First-principles data

ordered Ba$_{0.5}$Sr$_{0.5}$RuO$_{3}$ (#123)
functional: SevenNet-0 (machine-learned potential)
remark: without LO-TO splitting
highest Γ-point phonon frequency: 548 cm-1

P$_{2}$Se$_{3}$ (diphosphorus triselenide) (#14), in the As$_{2}$Se$_{3}$ lattice
functional: PBE+D3(BJ)
average nearest-neighbor distance: 2.324 Å
average distance from the P site to its 3 nearest neighbors: 2.341 Å

ZrTiO4 (P21/m), -1.5% biaxial strain in the (100) plane
functional: PBE
longest O–neighbour distance in the first coordination sphere: 2.189 Å
out-of-plane strain normal to (100): 0.840 %

In3GaN4 (Cm), +2.4% biaxial strain in the (001) plane
functional: CHGNet 0.3.0 (machine-learned potential)
average volume per atom: 15.2 Å³/atom

AlGa$_{3}$In$_{2}$N$_{6}$ (#156)
functional: PBEsol
calculated minimum direct band gap: 0.466 eV

hcp Sc (P63/mmc)
functional: PBE
remark: without LO-TO splitting
highest Γ-point phonon frequency: 228 cm-1
measured: highest zone-centre phonon = 230.5 cm⁻¹ (inelastic neutron scattering)

Si$_{4}$C$_{3}$Ge (#115)
functional: PBE
average DOS within approximately ±0.2 eV of the Fermi level: 0.180 states/eV per atom

HfTi2O6 (C222), at 2 GPa
functional: PBEsol0
calculated VBM–CBM gap: 6.16 eV

NbTaO$_{5}$ (#10)
functional: HSE06@PBE
calculated VBM–CBM gap: 3.64 eV

Na4MnN2S (P4/mmm), at 3 GPa
functional: PBEsol
average DOS within approximately ±0.2 eV of the Fermi level: 0.218 states/eV per atom

NaZnP (P4/nmm)
functional: PBE+SOC
calculated VBM–CBM gap: 1.13 eV

CdI2-type hafnium disulfide, sheared by +3.38% between the [1-100] and [11-20] axes
functional: HSE06
calculated VBM–CBM gap: 1.58 eV
measured: unstrained HfS2 (1T layered, P-3m1): band gap = 2.0 eV

Ti3Nb3C4 (P-3m1)
functional: TPSS
average DOS within approximately ±0.2 eV of the Fermi level: 0.442 states/eV per atom

YbMn2SbBi (P3m1), +1.6% uniaxial strain along [0001]
functional: PBEsol
lattice constant a: 4.367 Å
lattice parameter c: 7.457 Å
ρ: 8.274 g/cm3
average nearest-neighbor distance: 2.741 Å
shortest Yb–neighbor distance in the first coordination shell: 3.126 Å
longest Yb–neighbour distance in the first coordination sphere: 3.159 Å

ordered WSn$_{0.2}$Si$_{1.8}$ (#42)
functional: LDA
remark: doubtful: it includes the strain energy of another functional's geometry
heat of formation: -0.26 eV/atom

CoFe (R-3m)
functional: PBE
net magnetization: 0.00 μB/atom
measured: CoFe (CuZn type, Pm-3m): saturation moment per atom = 2.35 μB (0 K, ordered state)

TiSiO$_{4}$ (titanium orthosilicate) (#65)
functional: PBEsol
calculated minimum direct band gap: 1.045 eV

LiAuSb (F-43m)
functional: r2SCAN
calculated VBM–CBM gap: 0.00 eV

CuAu I, 3 GPa
functional: PBE
lattice constant a: 2.858 Å
lattice parameter c: 3.599 Å
ρ: 14.71 g/cm3
average nearest-neighbor distance: 2.706 Å
shortest Au–neighbor distance in the first coordination shell: 2.706 Å
longest Au–neighbour distance in the first coordination sphere: 2.858 Å
measured: CuAu (tetra-auricupride, P4/mmm) at ambient pressure: density = 15.03 g/cm³; CuAu (P4/mmm) at ambient pressure: a = 2.8, c = 3.67 Å (X-ray diffraction)

C (carbon), free-standing 2D crystal
functional: TPSS
remark: without LO-TO splitting
highest Γ-point phonon frequency: 1565 cm-1

IrCo5 (Amm2), at 1.5 GPa
functional: PBE
lattice constant a: 4.087 Å
length of lattice vector b: 2.571 Å
lattice parameter c: 13.13 Å
ρ: 11.72 g/cm3
average nearest-neighbor distance: 2.482 Å
shortest Ir–neighbor distance in the first coordination shell: 2.529 Å

A15 Ta3Si (Pm-3n)
functional: PBEsol
average volume per atom: 16.4 Å³/atom

GaAlSb2 (R3m), +1% biaxial strain in the (0001) plane
functional: PET-MAD-S 1.6 (machine-learned potential)
average volume per atom: 29.7 Å³/atom

PtAu7 (Fm-3m)
functional: PET-OMat-S (machine-learned potential)
bulk modulus K: 150 GPa